Calculated properties

| crystal | space group | system | lab value | method | remark | result |
|---|---|---|---|---|---|---|
| Mg$_{3}$Mn$_{2}$HgSe$_{6}$ | P3m1 | - | - | r²SCAN | not the ground state | maximum site-projected spin moment 4.515 Bohr magnetons |
| Cs$_{2}$MoOF$_{5}$ | I4mm | - | - | HSE | - | maximum site-projected spin moment 0.534 Bohr magnetons |
| wolframite-type nickel molybdate | P2/c | biaxial ε$_{∥}$ = -1%, (001) plane | unstrained NiMoO4 (C2/m): ordered moment 1.45 μB (for Ni, 1.5 K, neutron powder diffraction) | GGA-PBEsol | not the ground state | maximum site-projected spin moment 1.460 Bohr magnetons; strain energy 1.817 meV/atom; half-trace of the in-plane stress tensor (compression negative) -2.841 GPa |
| vacancy-ordered double perovskite Cs$_{2}$RuBr$_{6}$ | - | - | - | vdW-DF2 | - | maximum site-projected spin moment 1.435 Bohr magnetons |
| LaMnSbO$_{6}$ | P312 | - | - | mTASK | - | maximum site-projected spin moment 3.160 Bohr magnetons |
| cobalt metasilicate (CoSiO$_{3}$) | Pmma | - | - | rVV10 | doubtful: the cell isn't fully relaxed | maximum site-projected spin moment 2.516 Bohr magnetons |
| NaMnSb | P4/nmm | - | ordered moment 4.08 μB (for Mn, at 24 K, by neutron diffraction) | r2SCAN+rVV10 | - | maximum site-projected spin moment 4.459 Bohr magnetons |
| LiSmS$_{2}$ | R-3m | shear strain of +3.38% between the [0001] and [11-20] directions | - | HSE | - | maximum site-projected spin moment 4.945 Bohr magnetons |
| Ca5VO6 | C2/m | +2% uniaxial strain along [010], other dimensions held | - | MVS | not the ground state | maximum site-projected spin moment 2.599 Bohr magnetons |
| NiZrF$_{6}$ | R-3 | - | - | DFT-LDA | - | maximum site-projected spin moment 1.700 Bohr magnetons |
| manganese monoxide (MnO) | Cmc2$_{1}$ | biaxial ε$_{∥}$ = -2%, (001) plane | MnO (Fm-3m): ordered moment 4.61 μB (for Mn, at 2 K, by neutron diffraction, on a powder) | LDA+U | - | maximum site-projected spin moment 4.438 Bohr magnetons; strain energy 4.355 meV/atom; half-trace of the in-plane stress tensor (compression negative) -2.661 GPa |
| Cs$_{2}$KMoBrF$_{5}$ | I4mm | biaxial ε$_{∥}$ = -3%, (001) plane | - | GAM | - | maximum site-projected spin moment 2.630 Bohr magnetons; strain energy 3.600 meV/atom; half-trace of the in-plane stress tensor (compression negative) -0.613 GPa |
| TiNiGe | P-6m2 | lattice fixed to that of TiIrGe | - | AM05 | doubtful | maximum site-projected spin moment 0.000 Bohr magnetons |
| Cs2RuClBr5 | I4mm | - | - | mBEEF | - | maximum site-projected spin moment 1.593 Bohr magnetons |
| nickel carbodiimide (NiCN$_{2}$) | Cmcm | - | - | HSE | - | maximum site-projected spin moment 1.664 Bohr magnetons |
| BaSrCrTaO$_{6}$ | F-43m | - | - | AM05 | not the ground state | maximum site-projected spin moment 2.584 Bohr magnetons |
| Ba$_{2}$RuInO$_{6}$ | Fm-3m | - | - | HSEsol | not the ground state | maximum site-projected spin moment 1.789 Bohr magnetons; Poisson's ratio (Voigt–Reuss–Hill average) 0.270; longitudinal wave speed c$_{L}$ in a polycrystal 6.365 km s⁻¹; transverse acoustic velocity v$_{T}$ in polycrystalline form 3.571 km s⁻¹; Θ$_{D}$ (elastic) 498.8 K |
| BaMnSO | P2$_{1}$/m | - | - | HSEsol | - | maximum site-projected spin moment 4.328 Bohr magnetons |
| iron(II) pyrophosphate (Fe$_{2}$P$_{2}$O$_{7}$) | C2/m | - | - | PBEsol+SOC | - | maximum site-projected spin moment 3.609 Bohr magnetons; largest orbital moment magnitude on any atom 0.038 Bohr magnetons |
| rhombohedral nickel trifluoride | R-3c | - | - | TM | - | maximum site-projected spin moment 0.890 Bohr magnetons |
| Na2RuBr6 | R-3 | - | - | HSE | - | maximum site-projected spin moment 1.687 Bohr magnetons |
| Fe$_{2}$BiSbO$_{8}$ | Immm | +2.4% axial strain along [100] at fixed cross-section | - | TASK | - | maximum site-projected spin moment 4.260 Bohr magnetons |
| CdMnTe$_{2}$ | Pmm2 | - | - | DFT-LDA | not the ground state | maximum site-projected spin moment 4.256 Bohr magnetons; hole effective mass (harmonic mean over directions) 0.154 m0 |
| CuSnO2 | P63/mmc | - | - | GGA-PBEsol | doubtful: two programs disagree under PBEsol | maximum site-projected spin moment 0.652 Bohr magnetons |